rocksalt scandium monocarbide (space group No. 225), (001) surface plane, d$_{slab}$ = 4.6 Å
functional: PBEsol
work function Φ: 4.56 eV

rhodium metal, (110) surface plane, d$_{slab}$ = 8.0 Å
functional: LDA
work function Φ: 4.86 eV
experimental value: work function 4.8 eV ((110) face)

Ni$_2$GeSi (space group No. 11), (010) surface plane, d$_{slab}$ = 5.1 Å
functional: PBE
work function Φ: 4.53 eV

AuAg$_2$ (space group No. 164), (0001) surface plane, d$_{slab}$ = 14.5 Å
functional: PBE
work function Φ: 4.57 eV

rocksalt cadmium sulphide, (110) surface plane, d$_{slab}$ = 9.5 Å
functional: LDA
work function Φ: 4.94 eV
experimental value: CdS (P63mc): work function 5.01 eV

HfTaSe4 (space group P2/m), sheet, 2 layers
functional: LDA
work function Φ: 5.12 eV

NbW (space group No. 65), (010) surface plane, d$_{slab}$ = 11.4 Å
functional: PBEsol
work function Φ: 4.88 eV

elemental silver, thin film exposing the (001) face, roughly 8 Å in thickness, outermost Ag sites occupied by Pd
functional: LDA
work function Φ: 5.42 eV

Nb$_2$V$_2$CN$_3$ (space group No. 8), (010) surface plane, d$_{slab}$ = 6.1 Å
functional: PBE
work function Φ: 3.83 eV

Pd$_3$P (space group No. 62), (010) surface plane, d$_{slab}$ = 11.1 Å
functional: PW91
work function Φ: 4.50 eV

NbTaO$_4$ (space group No. 8), freestanding sheet, thickness 1 layer
functional: LDA
work function Φ: 7.29 eV

trigonal tellurium (space group No. 154), (10$\bar{1}$1) surface plane, d$_{slab}$ = 5.3 Å
functional: PBEsol
work function Φ: 4.60 eV
experimental value: Te (A8, P3121): work function 4.76 eV (photoelectric)